First-principles data

compound, space group, system, observed, theory, remark, result
titanium molybdenum palladium germanide (Ti2MoPd3Ge3), Amm2, -, -, BEEF-vdW, -, E_form -0.43 eV atom⁻¹
palladium thallium fluoride (PdTl2F6), Fm-3m, -, -, DFT (r2SCAN), doubtful: two programs disagree under PBEsol, static dielectric constant 12.5
In4Ga3P2As5, R3m, -, -, DFT (r2SCAN), -, "softest optical mode frequency at q = 0 (negative if unstable) 29.46 cm^-1; mean phonon thermal conductivity κph at a temperature of 300 K 14.75 W/mK; phonon thermal conductivity perpendicular to the c-axis at room temperature 15.75 W/mK; c-axis component of the lattice thermal conductivity tensor at room temperature 12.77 W/mK; isotopically pure lattice thermal conductivity κ_pure at room temperature, averaged over x, y and z 14.84 W/mK"
AgAlS2 (silver aluminium sulfide), P-4m2, -, AgAlS2 (P3m1): volume = 18.14 Å³/atom (diffraction), rev-vdW-DF2, -, average volume per atom 21.3 Å^3/atom
Ca2La4Pb2ON, I4/mmm, constrained to the Ca2La4Sn2ON lattice, -, hybrid DFT (HSE06), -, density of states within about 0.2 eV of the Fermi energy 0.524 states/eV per atom
TiZr2Si2, P4/mbm, -, -, DFT (PBEsol), -, density of states within about 0.2 eV of the Fermi energy 0.988 states/eV per atom; Hill shear modulus 98.61 GPa; aggregate Young's modulus Y (VRH) 241.7 GPa; C11 272.9 GPa; C12 75.81 GPa; C13 101.9 GPa
sodium tin oxide (Na2Sn2O5), C2/m, -, -, r²SCAN+D3(BJ)-ATM, -, electron effective mass m* 0.33 mₑ
vanadium tantalum phosphide (VTaP2), P-3m1, -, -, DFT (PBEsol), doubtful, free-carrier plasma energy in the c direction 3.163 eV
Heusler FeCo2Ga, -, "ε_[111] = -0.75%, uniaxial", unstrained FeCo2Ga (Fm-3m): volume = 11.80 Å³/atom (diffraction), DFT (r2SCAN), -, average volume per atom 11.3 Å^3/atom
indium telluride (In2Te), C2/m, "-4.5% biaxial strain parallel to (001), zero out-of-plane strain", -, DFT (PBEsol), without LO-TO splitting, top zone-centre optical mode 149 cm^-1
AgAlSiS4, I-4, -, -, DFT (PBEsol), -, K0 43 GPa
Ti2NbSn, P4/mmm, -, -, DFT (r2SCAN), -, average volume per atom 18.2 Å^3/atom
intermetallic Sc3RuCu2, P4/mmm, -, -, vdW-DF2, -, E_form -0.50 eV atom⁻¹
CsBH4 (caesium borohydride), F-43m, -, -, DFT-LDA, -, static dielectric constant 4.7
Nb2O5 (niobium(V) oxide), C2/m, -, "Nb2O5 (P2/m): Poisson's ratio = 0.32 (polycrystal, 295 K, sonic resonance)", PET-OMAD-S (machine-learned potential), -, Poisson's ratio (Voigt–Reuss–Hill average) 0.336; longitudinal sound velocity vl (polycrystalline) 4.981 km s⁻¹; transverse wave speed cT in a polycrystalline solid 2.473 km s⁻¹; Debye temperature ΘD from the average sound velocity 316.0 K
hafnium phosphide (Hf4P), Pm-3m, -, -, MACE-MPA-0 (machine-learned potential), -, longitudinal sound velocity vl (polycrystalline) 4.388 km s⁻¹; transverse wave speed cT in a polycrystalline solid 2.238 km s⁻¹; Debye temperature ΘD from the average sound velocity 265.9 K